{"formula": "AlB2-type MoB2 (11-20) surface", "case": "t_film = 7.5 Å", "xc": "r²SCAN", "average nearest-neighbor distance [Å]": 1.938, "film thickness (nucleus to nucleus) [Å]": 6.155, "shortest interatomic distance [Å]": 1.683}
{"formula": "TaRuO4 (100) surface", "sg": "Cmmm, orthorhombic", "case": "t_film = 12.8 Å", "xc": "GGA-PBE", "remark": "doubtful: it includes the strain energy of another functional's geometry", "surface energy [J/m2]": 1.21}
{"formula": "ScInN2", "sg": "C2/m", "xc": "PET-MAD-S 1.6 (machine-learned potential)", "G_Hill [GPa]": 118.6, "modulus of elasticity (Hill average) [GPa]": 295.4}
{"formula": "Y7ScIn4N12", "sg": "I4/mmm, tetragonal", "xc": "MACE-MPA-0+D3(BJ) (machine-learned potential)", "V/N [Å³/atom]": 13.7}
{"formula": "hexagonal Pt2Si (10-10) surface", "case": "t_film = 11.2 Å", "xc": "LDA", "mean density of states in a window of roughly ±0.2 eV centred on EF [states/eV per atom]": 0.267}
{"formula": "TiWSi4", "sg": "F222, orthorhombic", "xc": "MACE-MPA-0 (machine-learned potential)", "V/N [Å³/atom]": 13.7}
{"formula": "Mg2TiSnO6", "sg": "R3, rhombohedral", "xc": "GGA-PBEsol", "formation energy per atom [eV atom⁻¹]": -2.61}
{"formula": "Ti3MoSi8", "sg": "Imm2", "case": "neutral Mo-on-Ti antisite (site 2 of 2), 36-atom cell, from the pure elements", "xc": "PET-OMat-S (machine-learned potential)", "E_f [eV]": 1.20}
{"formula": "MoSSe", "sg": "P-6m2", "case": "neutral S vacancy, 24-atom cell", "xc": "r2SCAN+rVV10", "calculated occupied-unoccupied gap [eV]": 0.095}
{"formula": "TaWMo2", "sg": "Fm-3m", "case": "neutral Mo vacancy, 32-atom cell", "xc": "GGA-PBEsol", "mean density of states in a window of roughly ±0.4 eV centred on EF [states/eV per atom]": 0.578}
{"formula": "ZnSnO3", "sg": "C2/m", "case": "(001) surface, 5.9 Å film", "xc": "r²SCAN", "calculated band gap [eV]": 2.49, "observed": "ZnSnO3 (phase not stated): band gap 3.5 eV (1e+20 carriers per cm³)"}
{"formula": "Ta10Ge3Si3", "sg": "Fmm2, orthorhombic", "case": "neutral germanium-site vacancy (next to 1 Si and 8 Ta), 32-atom host supercell, chemical potentials taken from the elemental phases", "xc": "GGA-PBE", "E_f [eV]": 1.86}
{"formula": "BiSb3Se2Te4", "sg": "Pm, monoclinic", "case": "two-dimensional crystal, 1 ML", "xc": "PBE+D3(BJ)", "remark": "doubtful", "ionization potential (IP) [eV]": 5.04}
{"formula": "LaScO3", "sg": "P21/m", "xc": "GGA-PBE", "formation energy per atom [eV atom⁻¹]": -3.49}
{"formula": "InGaAlP3", "sg": "P3m1", "xc": "GGA-PBEsol", "remark": "doubtful", "static εr": 12.5}
{"formula": "B1 SiC", "case": "aluminum atom occupying a silicon lattice site, 12.5% Al doping", "xc": "GGA-PBE", "mean density of states in a window of roughly ±0.4 eV centred on EF [states/eV per atom]": 0.200}
{"formula": "InAlO3", "sg": "Cm, monoclinic", "case": "neutral indium-site vacancy (4-fold site), supercell of 30 atoms", "xc": "r²SCAN", "average outward displacement of the defect's nearest neighbors [Å]": 0.092, "largest displacement of a host atom [Å]": 0.311}
{"formula": "WGeSi", "sg": "C2/m", "case": "Ga substituting for Si, 1 in 12", "xc": "GGA-PBE", "mean density of states in a window of roughly ±0.4 eV centred on EF [states/eV per atom]": 0.209}
{"formula": "Ti2ReB2", "sg": "P4/mbm, tetragonal", "xc": "LDA", "mean density of states in a window of roughly ±0.4 eV centred on EF [states/eV per atom]": 0.297}
{"formula": "HfWO4", "sg": "Cmmm, orthorhombic", "xc": "r²SCAN", "mean density of states in a window of roughly ±0.2 eV centred on EF [states/eV per atom]": 0.734}
{"formula": "ZrTiVN3", "sg": "P3m1", "case": "(11-20) surface, 4.6 Å film", "xc": "GGA-PBE", "calculated band gap [eV]": 0.00}
{"formula": "Zr2TiNbN4 (010) surface", "sg": "C2/m, monoclinic", "case": "t_film = 6.3 Å", "xc": "GGA-PBE", "mean density of states in a window of roughly ±0.2 eV centred on EF [states/eV per atom]": 0.513}
{"formula": "InGa2AlO6", "sg": "R3, rhombohedral", "case": "neutral indium-site vacancy, 40-atom host supercell, chemical potentials taken from the elemental phases", "xc": "GGA-PBE", "remark": "doubtful: it includes the strain energy of another functional's geometry", "E_f [eV]": 7.18}
{"formula": "α-MoSi2", "sg": "I4/mmm", "case": "(001) surface, 15.6 Å film", "xc": "GGA-PBE", "work function φ [eV]": 4.46, "observed": "MoSi2 (I4/mmm): work function 4.73 eV"}
{"formula": "sulvanite-type Cu3TaSe4", "xc": "rev-vdW-DF2", "CBM effective mass [m_e]": 1.06}
{"formula": "Ti8Si7Ge", "sg": "C2/m, monoclinic", "case": "arsenic atom occupying a silicon lattice site (site 3 of 4), 1 in every 14 substituted", "xc": "LDA", "mean density of states in a window of roughly ±0.4 eV centred on EF [states/eV per atom]": 0.594}
{"formula": "SrAg2", "sg": "Imma", "xc": "PET-OMat-S (machine-learned potential)", "V/N [Å³/atom]": 26.4, "observed": "volume 25.57 Å³/atom (diffraction)"}
{"formula": "Ga5As2Sb3", "sg": "Imm2", "case": "(100) surface, 4.2 Å film", "xc": "r²SCAN", "ionization potential (IP) [eV]": 5.21}
{"formula": "Fe3CoNi2 (010) surface", "sg": "C2/m, monoclinic", "case": "t_film = 5.4 Å", "xc": "GGA-PBEsol", "remark": "doubtful: it includes the strain energy of another functional's geometry", "surface energy [J/m2]": 3.03}
{"formula": "Ta2O5 (010) surface", "sg": "Cmmm, orthorhombic", "case": "t_film = 6.6 Å", "xc": "PET-MAD-S 1.6 (machine-learned potential)", "surface energy [J/m2]": 0.79}
{"formula": "Hf5SnC6", "sg": "P-62m, hexagonal", "xc": "SCAN", "remark": "doubtful: it includes the strain energy of another functional's geometry", "ΔE_mix vs. P63mc SnC and P63mc HfC [meV/atom]": 100.4}
{"formula": "ThCr2Si2", "sg": "I4/mmm, tetragonal", "case": "hafnium atom occupying a thorium lattice site, 1 in every 5 substituted", "xc": "GGA-PBEsol", "lattice parameter along the a axis [Å]": 3.948, "length of lattice vector c [Å]": 10.42, "⟨dNN⟩ (dopant site, 16-fold coordination) [Å]": 3.135, "relative variation of the volume per atom [%]": -3.254}